Calculated properties

InB3As4 (space group P-43m) by PET-MAD-S 1.6 (machine-learned potential) -> heat of formation 0.2 eV per atom
NbTaAs2P2 (space group Cm) by B3LYP (remark: doubtful: the step to a band edge, which was taken from another method's bands, may not hold here) -> calculated band gap Eg 0.5 eV
NiCu5 (space group C2/m) by PET-OMAD-S (machine-learned potential) -> V/N 11 Å³/atom
NiCoGeSi (space group P21/m), -2% (010) biaxial strain by MACE-MPA-0 (machine-learned potential) -> V/N 13 Å³/atom
ordered Cd0.5Zn0.5Se (space group R3m) by Stillinger-Weber (force field) -> V/N 25 Å³/atom
WSe3 (tungsten triselenide) (space group Pm-3m) by r²SCAN -> average DOS within approximately ±0.2 eV of the Fermi level 0.667 states/eV per atom
In3PAs2 (space group C222) by MACE-MPA-0 (machine-learned potential) -> polycrystalline longitudinal sound velocity 4.193 km/s, polycrystalline shear wave velocity 2.141 km/s, Debye temperature (elastic) 233.5 K
cubic strontium titanate (space group Pm-3m) by PBE+U -> V/N 12 Å³/atom [experiment: volume = 11.85 Å³/atom (diffraction)]
L12 PtFe3, under 6 GPa by MEAM (force field) (remark: without LO-TO splitting) -> ω_max(Γ) 247 1/cm
Pb2ScNbO6 (lead scandium niobate) (space group Amm2) by PBEsol -> lowest ω_opt(Γ) (< 0 if imaginary) 45.15 1/cm
TiZrCa2O6 (space group I4/m) by r²SCAN (remark: doubtful) -> electron effective mass m* 1.01 m_e
Ti2HfPb3O9 (space group Cmmm) by r²SCAN (remark: doubtful: it includes the strain energy of another functional's geometry) -> heat of formation -2.7 eV per atom